{"formula": "hafnium(IV) silicate", "sg": "P-3m1, trigonal", "case": "under an applied pressure of 2 GPa", "xc": "CHGNet 0.3.0 (machine-learned potential)", "mean atomic volume [Å3/atom]": 22.2, "experiment": "HfSiO4 (I41/amd) at ambient pressure: volume 10.73 Å³/atom (diffraction)"}